Calculated properties

Crystal, Space group, Case, Functional, Remark, Result, experiment
Zr3Ta6BC2, C2/m, -, r2SCAN, -, volume per atom 16.5 Å³ per atom, -
cubic CaCu4In, "F-43m, No. 216", -, LDA, doubtful: it includes the strain energy of another functional's geometry, formation energy from the elements -0.18 eV per atom, -
tetragonal AlGe2Sb, "I-42d, No. 122", -, optB86b-vdW, -, volume per atom 27.1 Å³ per atom, -
hexagonal PdSrZn, "P-6m2, No. 187", -, r2SCAN, -, resistivity ρ at 300 K 10.2 uOhm cm, -
A15 AuTa3, -, under biaxial strain of -0.5% in the (001) plane, HSE06, -, theoretical bandgap 0.00 eV, "unstrained AuTa3 (A15, Pm-3n): band gap 0 eV (a metal, no gap)"
tetragonal Bi3O2S3, "I4/mmm, No. 139", -, HSE06+D3(BJ), without LO-TO splitting, ω_max(Γ) 560 1/cm, -
LaPtCu4, F-43m, -, PET-OMat-S (machine-learned potential), -, volume per atom 15.6 Å³ per atom, -
orthorhombic CGeSi4, "Imm2, No. 44", -, r2SCAN, without LO-TO splitting, ω_max(Γ) 588 1/cm, -
AlCu, P6/mmm, -2.4% uniaxial strain along [1-100], r2SCAN+D4, -, theoretical bandgap 0.00 eV, "unstrained AlCu (C2/m): band gap 0 eV (metallic, no gap)"
CdZnTe2, P-4m2, -, HSE06, -, theoretical minimum direct energy gap 1.728 eV, -
orthorhombic Al2InN3, "Imm2, No. 44", under biaxial strain of +1.2% in the (001) plane, r2SCAN, -, lowest optical-branch frequency at the BZ center (negative for an imaginary mode) 174.1 1/cm; average lattice thermal conductivity at room temperature 78.12 W/m·K; average κL at room temperature (isotopically pure) 78.48 W/m·K, -
tetragonal PSnSr, "P4/nmm, No. 129", -, TM, -, density of states within about 0.2 eV of the Fermi energy 0.262 states/eV per atom, -
tetragonal CoSi2, "I4/mcm, No. 140", 3 GPa, PET-OMAD-S (machine-learned potential), -, volume per atom 11.6 Å³ per atom, CoSi2 (Fm-3m) at ambient pressure: volume 12.87 Å³/atom (diffraction)
rhombohedral B6C, "R-3m, No. 166", -, r2SCAN, -, theoretical bandgap 0.00 eV, -
Cu3SbS4, P-43m, -, HSE06, doubtful, theoretical minimum direct energy gap 0.631 eV, "Cu3SbS4 (famatinite, I-42m): band gap 0.74 eV (298 K)"
trigonal Ge2SrZn2, "P-3m1, No. 164", in the SrSn2Ge2 lattice, LDA, -, theoretical bandgap 0.00 eV, "unstrained Ge2SrZn2 (I4/mmm): band gap 0 eV (metallic, no gap)"
rhombohedral Cs4SeTe, "R-3m, No. 166", -, PET-OMat-S (machine-learned potential), -, lowest optical-branch frequency at the BZ center (negative for an imaginary mode) 27.81 1/cm, -
NaBaAgSnTeS3, P1, -, HSE06, doubtful: it includes the strain energy of another functional's geometry, "E_mix (ref. NaBaAgSnS4 and NaBaAgSnTe4, both I-4) 17.01 meV atom⁻¹", -
tetragonal Au2CaPt, "P4/mmm, No. 123", -, PBEsol, -, volume per atom 17.7 Å³ per atom, -
ScRh2Cu, P4/mmm, -, HSE06, -, volume per atom 14.4 Å³ per atom, -
orthorhombic Si4Ti3W, "Pmm2, No. 25", -, r2SCAN, -, density of states within about 0.2 eV of the Fermi energy 0.440 states/eV per atom, -
luzonite-type InGa3P4, P-43m, -, PET-OMat-S+D3(BJ) (machine-learned potential), without LO-TO splitting, ω_max(Γ) 363 1/cm, -
Sc5In3N8, Immm, -, r2SCAN, -, me* 0.41 mₑ, -
tetragonal CaPt2SnTi, "I-4m2, No. 119", -, PBEsol, -, formation energy from the elements -0.79 eV per atom, -